Simulation summary

* tetragonal BaTiO3, -3% [001] uniaxial strain, lateral dimensions fixed: GGA-PBE calculated Eg (direct) 2.236 eV; vs experiment: unstrained BaTiO3 (tetragonal, P4mm): smallest direct gap 3.05 eV (single crystal, 298 K, from k^2 extrapolation, optical absorption edge)
* tetragonal Fe2Co2Ni (#107), applied [110]–[001] shear of +2.4%: EAM (force field) strain energy 2.477 meV per atom, shear stress component 2.916 GPa
* trigonal Au4Cu2Pd3Sn3 (#156): MACE-MPA-0 (machine-learned potential) (remark: without LO-TO splitting) highest optical phonon frequency at Γ 277 cm⁻¹
* 2H-SiC (P63mc): GW (G0W0 from PBEsol) calculated Eg (direct) 4.952 eV; vs experiment: SiC (3C, F-43m): smallest direct gap 6.0 eV (298 K)
* monoclinic HfWO5 (#6), -2% isotropic strain within the (010) plane: GGA-PBEsol lattice parameter a 3.802 angstrom, length of lattice vector b 3.802 angstrom, c lattice constant 6.414 angstrom, ρ_calc 8.015 g cm⁻³, average nearest-neighbor distance 1.889 angstrom, shortest W nearest-neighbour distance 1.778 angstrom
* cubic V3InN4 (#221): GGA-PBE (remark: not the ground state) ρ_calc 6.660 g cm⁻³, average nearest-neighbor distance 2.161 angstrom, lattice parameter a 4.321 angstrom, average of the 6 shortest interatomic distances from the V site 2.161 angstrom
* hexagonal HfMoN2 (#187): PET-OMAD-S (machine-learned potential) mean atomic volume 11 Å³/atom
* VMoN2 (P63/mmc): MACE-MPA-0 (machine-learned potential) mean atomic volume 9 Å³/atom
* cubic K3Sb (#225), at 3 GPa: GGA-PBE mean atomic volume 33 Å³/atom; vs experiment: K3Sb (Fm-3m) at ambient pressure: volume 38.29 Å³/atom (diffraction)
* tetragonal Sr3Ti2SnO9 (#123): GGA-PBEsol (remark: doubtful) directional harmonic mean hole mass ⟨1/mh*⟩⁻¹ 1.157 m_e
* orthorhombic NiSi (#62), at the lattice parameters of PtSi: GGA-PBE electronic DOS in a window of about ±0.4 eV centered on the Fermi energy 0.407 states/eV per atom
* orthorhombic Ba2LaCu3O7 (#47), +3% isotropic strain within the (001) plane: GGA-PBEsol average in-plane normal stress (+ tensile, − compressive) 7.091 GPa
* monoclinic HfTiTa2Si8 (#6): GGA-PBEsol calculated bandgap energy 0.0 eV
* InGaAlP3 (Cm): WC (remark: doubtful: it includes the strain energy of another functional's geometry) formation energy from the elements -0.4 eV/atom
* LaFe4P12 (Im-3), +2.25% biaxial strain in the (001) plane: LDA strain energy 16.64 meV per atom, average in-plane normal stress (+ tensile, − compressive) 8.345 GPa
* orthorhombic Na2AuP (#63), +1% [001] uniaxial strain, lateral dimensions fixed: HSE06@PBE calculated Eg (direct) 0.820 eV
* ScGaO3 (C2/m): SevenNet-l3i5 (machine-learned potential) mean atomic volume 12 Å³/atom
* monoclinic ScCu3In2O6 (#12), +1.6% isotropic strain within the (001) plane: GGA-PBEsol lattice parameter a 5.775 angstrom, length of lattice vector b 10.01 angstrom, c lattice constant 5.991 angstrom, ρ_calc 5.684 g cm⁻³, average nearest-neighbor distance 1.908 angstrom, shortest O nearest-neighbour distance 1.818 angstrom
* tetragonal La2FeAlO6 (#123): SevenNet-0 (machine-learned potential) mean atomic volume 12 Å³/atom
* tetragonal Ba2InTaO6 (#123): GGA-PBE (remark: without LO-TO splitting) highest optical phonon frequency at Γ 727 cm⁻¹
* BiSbTe3, two-dimensional (2D) nanosheet, isotropic in-plane strain of +3%: LDA calculated Eg (direct) 0.941 eV
* ZrSnS2Se2 (P-3m1), on the lattice of ZrTiS2Se2: vdW-DF electronic DOS in a window of about ±0.2 eV centered on the Fermi energy 0.054 states/eV per atom
* Hf3P2Se2S (Amm2), at 6 GPa: GGA-PBE mean atomic volume 19 Å³/atom
* monoclinic TaNb2P3 (#8): PET-MAD-S 1.6 (machine-learned potential) bulk modulus K 173 GPa